Simulation summary

Br<sub>2</sub>GaI (C2/m) by MACE-MPA-0+D3(BJ) (machine-learned potential) (remark: without LO-TO splitting) → ω<sub>max</sub>(Γ) 214 1/cm
C<sub>18</sub>H<sub>15</sub>NO<sub>2</sub> (P2<sub>1</sub>) by rVV10 (remark: doubtful: the cell isn't fully relaxed) → computed minimum vertical band gap 2.912 eV
O<sub>6</sub>SbSrTa (P312) by DFT (r2SCAN) → V/N 14.6 Å^3/atom
Cd<sub>4</sub>Mg<sub>3</sub>S<sub>6</sub>Se (R3m) by PET-OMat-S+D3(BJ) (machine-learned potential) (remark: without LO-TO splitting) → ω<sub>max</sub>(Γ) 378 1/cm
Ge2TeS3 (C2), +1% uniaxial strain along [010] by DFT (r2SCAN) (remark: doubtful) → hole effective mass (harmonic mean over directions) 1.412 m0
FeIrNiV (Pmmm) by MACE-MPA-0 (machine-learned potential) → G<sub>H</sub> 130.7 GPa, VRH-averaged elastic modulus E 331.7 GPa, Poisson's ratio (Voigt–Reuss–Hill average) 0.269, speed of sound (longitudinal, polycrystalline) 5.881 km s⁻¹, isotropic aggregate V<sub>S</sub> 3.308 km s⁻¹, elastic Debye temperature θ<sub>D</sub> 473.1 K
UIr (P21/c), +3% uniaxial strain along [010] by DFT-PBEsol → net spin moment 0.66 μB per atom [experimental value: unstrained UIr (P21/c): net moment = 0.25 μB/atom]
GaNi<sub>4</sub>SnTi<sub>2</sub> (P4/mmm) by DFT (r2SCAN) (remark: without LO-TO splitting) → ω<sub>max</sub>(Γ) 274 1/cm